{"compound": "HfRh2Co", "space_group": "P4/mmm", "method": "HSE12", "net magnetic moment μ [μ_B/atom]": 0.66}
{"compound": "NiP2O6", "space_group": "C2/m", "system": "at the lattice parameters of NiV2O6", "method": "PBEsol+U", "net magnetic moment μ [μ_B/atom]": 0.22}
{"compound": "Hf4Zr2TiCrN4", "space_group": "Imm2", "method": "LDA", "net magnetic moment μ [μ_B/atom]": 0.00}
{"compound": "A15 V3Ga", "system": "at the lattice parameters of V3Al", "method": "AM05", "remark": "doubtful", "net magnetic moment μ [μ_B/atom]": 0.11}
{"compound": "MnTiNbAu", "space_group": "P4mm", "method": "PBEsol", "net magnetic moment μ [μ_B/atom]": 0.56}
{"compound": "Mn2Co3Tl", "space_group": "Cmmm", "method": "HISS", "remark": "doubtful: it relaxed to a cell whose proportions differ from the given one's by over 8%", "net magnetic moment μ [μ_B/atom]": 2.37}
{"compound": "YCo2P2", "space_group": "I4/mmm", "system": "-2.4% biaxial strain in the (100) plane", "method": "HSE06", "net magnetic moment μ [μ_B/atom]": 0.35}
{"compound": "TiCo4Cu3", "space_group": "I4/mmm", "system": "at the lattice parameters of TiCo4Al3", "method": "r2SCAN", "remark": "doubtful", "net magnetic moment μ [μ_B/atom]": 0.60}
{"compound": "ZrRuNiMg", "space_group": "F-43m", "system": "on the lattice of ZrRuNiIn", "method": "r2SCAN", "net magnetic moment μ [μ_B/atom]": 0.00}
{"compound": "MnZnGa", "space_group": "P4/nmm", "method": "r2SCAN-L", "net magnetic moment μ [μ_B/atom]": 0.89}
{"compound": "CdI2-type VI2", "system": "-3% axial strain in the [1-100] direction", "method": "HSE06+D3", "net magnetic moment μ [μ_B/atom]": 1.00}
{"compound": "HfV2S4", "space_group": "Imma", "method": "HSE06", "net magnetic moment μ [μ_B/atom]": 0.00}
{"compound": "hexagonal MnCoGe", "space_group": "P6_3/mmc", "system": "+3% axial strain in the [11-20] direction", "method": "LDA", "net magnetic moment μ [μ_B/atom]": 1.00, "experiment": "unstrained MnCoGe (P63/mmc): net moment 0.927 μB/atom"}
{"compound": "FePtSi2", "space_group": "P4/mmm", "method": "SCAN", "net magnetic moment μ [μ_B/atom]": 0.39}
{"compound": "NbCoGa2", "space_group": "P4/mmm", "method": "SCAN+rVV10", "net magnetic moment μ [μ_B/atom]": 0.18}
{"compound": "CoCuAu8", "space_group": "Cmmm", "method": "HSEsol", "remark": "not the ground state", "net magnetic moment μ [μ_B/atom]": 0.26}
{"compound": "BeMn4Se2Te3", "space_group": "Cm", "method": "r2SCAN+rVV10", "remark": "not the ground state", "net magnetic moment μ [μ_B/atom]": 2.00}
{"compound": "Cd2MnI5Cl", "space_group": "Cm", "method": "HSE06", "net magnetic moment μ [μ_B/atom]": 0.56}
{"compound": "BaCu3O4", "space_group": "Cmmm", "system": "ε_biax = +3% in the (010) plane, all other strains zero", "method": "PBEsol+D3(BJ)", "net magnetic moment μ [μ_B/atom]": 0.06}
{"compound": "HfMn3P2", "space_group": "I4mm", "method": "PBEsol", "net magnetic moment μ [μ_B/atom]": 1.01}
{"compound": "Ba3Cr2S6", "space_group": "I4/mmm", "method": "optPBE-vdW", "net magnetic moment μ [μ_B/atom]": 0.55}
{"compound": "In2MnZnF6", "space_group": "Fm-3m", "system": "+1% biaxial strain in the (110) plane", "method": "r2SCAN", "net magnetic moment μ [μ_B/atom]": 0.50}
{"compound": "CuC4N2H4Cl2", "space_group": "C2/m", "system": "at p = 6 GPa", "method": "r2SCANh", "net magnetic moment μ [μ_B/atom]": 0.08}
{"compound": "Co3SiAl2", "space_group": "P4/mmm", "method": "HSE12", "net magnetic moment μ [μ_B/atom]": 0.36}